{"compound": "BiSBr", "space_group": "No. 156", "method": "HSE06+D3", "volume [Å³/atom]": 30.6, "measured": "BiSBr (Pnma): volume 26.00 Å³/atom (diffraction)"}
{"compound": "CuGeP2", "space_group": "I-42d", "system": "+1% biaxial strain in the (001) plane", "method": "LDA", "density of electronic states g(E) within roughly 0.2 eV on either side of the Fermi level [states/eV per atom]": 0.476, "energy relative to the unstrained structure [meV per atom]": 0.989, "direction-averaged in-plane stress σ_ip (positive for tension) [GPa]": 0.998}
{"compound": "MgAu5", "space_group": "No. 189", "method": "HSEsol", "volume [Å³/atom]": 17.0}
{"compound": "CsCl-type RuAl", "system": "-3.6% uniaxial strain along [001], other dimensions held", "method": "r²SCAN", "ρ_0λ within the basal plane [10⁻¹⁶ Ω m²]": 5.673, "ρλ along the c-axis [10⁻¹⁶ Ω m²]": 5.056, "energy relative to the unstrained structure [meV per atom]": 20.37, "stress along the uniaxial loading direction (positive for tension) [GPa]": -14.40}